Simulation summary

Q: What does r²SCAN+rVV10 give for tetragonal La₃AuGa₂ [P4/mmm] (ε_biax = -2.25% in the (001) plane)?
A: The mean density of states in a window of roughly ±0.2 eV centred on EF is 0.804 states/eV per atom, the E_strained − E_unstrained is 3.463 meV atom⁻¹ and the mean in-plane stress σ∥ (positive = tensile) is -1.082 GPa.

Task: estimate the r2SCAN meta-GGA result for tetragonal Cu₂InGa [P4/mmm] (using the Ir₂InGa cell parameters).
Answer: frequency of the lowest Γ-point optical mode (negative values denote imaginary frequencies) 74.18 cm^-1

Q: What does GW (G0W0 from r²SCAN) give for RbScO2 [P63/mmc]?
A: The theoretical energy band gap is 5.57 eV.

Task: estimate the HISS result for monoclinic Pb₂ZrTiO₆ (PZT 50/50) [Cm] (ε_biax = -3% in the (010) plane) (remark: without LO-TO splitting).
Answer: top zone-centre optical mode 824 cm^-1

Task: estimate the TASK result for tetragonal Li₂MnSnSe₄ [I4̄] ((001) plane strained biaxially by +3%, remaining dimensions unchanged).
Answer: net magnetic moment μ 0.00 μ_B/atom

Task: estimate the PET-OMat-S (machine-learned potential) result for tetragonal Ti₃Mo₂Ni [P4/mmm].
Answer: frequency of the lowest Γ-point optical mode (negative values denote imaginary frequencies) 60.15 cm^-1

Task: estimate the GW (G0W0 from r²SCAN) result for trigonal YInW₂O₈ [P3̄m1].
Answer: theoretical Eg^dir 6.904 eV

Task: estimate the PET-MAD-S 1.6+D3(BJ) (machine-learned potential) result for cubic Ba₂SrMoO₆ [Fm3̄m].
Answer: frequency of the lowest Γ-point optical mode (negative values denote imaginary frequencies) 57.74 cm^-1

Task: estimate the GLLB-SC result for cubic TiPtSi [F4̄3m] (ε_biax = +3% in the (110) plane).
Answer: theoretical energy band gap 1.08 eV

Q: What does PET-MAD-S 1.6 (machine-learned potential) give for trigonal SrBaNI [P3̄m1]?
A: The compression modulus is 41 GPa.

Q: What does AM05 give for rhombohedral NaNCO [R3̄]?
A: The theoretical Eg^dir is 4.922 eV.

Task: estimate the DFT (PBEsol) result for triclinic CsTlAg₂Br₃Cl [P1].
Answer: formation energy -0.90 eV atom⁻¹

Q: What does r2SCAN meta-GGA give for In2Al2AsSb3 [P3m1] (remark: without LO-TO splitting)?
A: The top zone-centre optical mode is 347 cm^-1.

Task: estimate the PET-OMat-S (machine-learned potential) result for tetragonal InPS₄ [I4̄].
Answer: average volume per atom 26.3 Å3/atom
Experiment gives it a volume of 23.87 Å³/atom (diffraction).

Q: What does HSEsol give for rhombohedral SrIrCuZn [R3m]?
A: The average volume per atom is 20.8 Å3/atom.

Task: estimate the PBEsol+SOC result for D03 Mg₃Nd.
Answer: net magnetic moment μ 0.89 μ_B/atom

Task: estimate the PET-MAD-S 1.6 (machine-learned potential) result for Ta2ZrCN2 [P3m1].
Answer: shear modulus (VRH average) 123.5 GPa, VRH-averaged elastic modulus E 314.7 GPa, C11 380.6 GPa, C12 140.8 GPa, C13 170.7 GPa and C33 370.5 GPa

Q: What does DFT (PBEsol) give for MgSc2ZrN4 [I-42m]?
A: The compression modulus is 138 GPa.

Q: What does DFT (PBEsol) give for zinc-blende cadmium sulfide [F4̄3m] (-2% axial strain in the [001] direction)?
A: The theoretical energy band gap is 0.96 eV.
In experiments on unstrained CdS (sphalerite, F-43m), the band gap is 2.4 eV.

Q: What does r2SCAN meta-GGA give for tetragonal PdInAgCu [P4mm]?
A: The formation energy is -0.09 eV atom⁻¹.

Task: estimate the SevenNet-0+D3(BJ) (machine-learned potential) result for monoclinic LaPbO₂Cl [P2₁/m].
Answer: compression modulus 39 GPa

Task: estimate the PET-OMat-S (machine-learned potential) result for trigonal Pd₉InSn₂ [P3̄m1].
Answer: shear modulus (VRH average) 49.72 GPa, VRH-averaged elastic modulus E 133.7 GPa, highest Gamma-point phonon wavenumber of the calculated cell 188.6 cm^-1, ΔE_mix vs. Pm3̄m Pd₃Sn and Pm3̄m Pd₃In -6.110 meV atom⁻¹, polycrystalline Poisson's ratio ν (Hill average) 0.344 and aggregate compressional wave velocity VP 4.359 km/s

Q: What does r2SCAN meta-GGA give for MgGa3 [Pm-3m]?
A: The theoretical energy band gap is 0.00 eV.

Task: estimate the LAK result for tetragonal Ga₈As₇Sb [P4̄m2].
Answer: theoretical Eg^dir 1.118 eV

Task: estimate the DFT (PBEsol) result for orthorhombic Ba₂Br₅ [Ibam] (ε_biax = -0.75% in the (001) plane).
Answer: average volume per atom 30.9 Å3/atom

Task: estimate the HSE06 hybrid DFT result for Mg3Ga2O6 [R3m] (-0.8% biaxial strain in the (0001) plane).
Answer: theoretical energy band gap 4.35 eV

Q: What does rVV10 give for W2SeSTe2 [Pm]?
A: The formation energy is -0.27 eV atom⁻¹.

Q: What does r2SCAN meta-GGA give for Cs2LiAlCl6 [P-3m1]?
A: The theoretical Eg^dir is 5.488 eV.

Task: estimate the BEEF-vdW result for monoclinic V₃Zn₆Al₂Ga [C2/m] (P = 4 GPa).
Answer: mean density of states in a window of roughly ±0.4 eV centred on EF 0.404 states/eV per atom

Task: estimate the HSE06+D3(BJ) result for orthorhombic BrF₅ (bromine pentafluoride) [Cmc2₁] (P = 3 GPa) (remark: without LO-TO splitting).
Answer: top zone-centre optical mode 729 cm^-1

Task: estimate the HSE06 hybrid DFT result for monoclinic Mg₂AgZn₂Hg [C2/m].
Answer: theoretical energy band gap 0.00 eV

Q: What does HSE06 hybrid DFT give for rhombohedral Zr₂CO [R3̄m] (P = 6 GPa)?
A: The average volume per atom is 12.2 Å3/atom.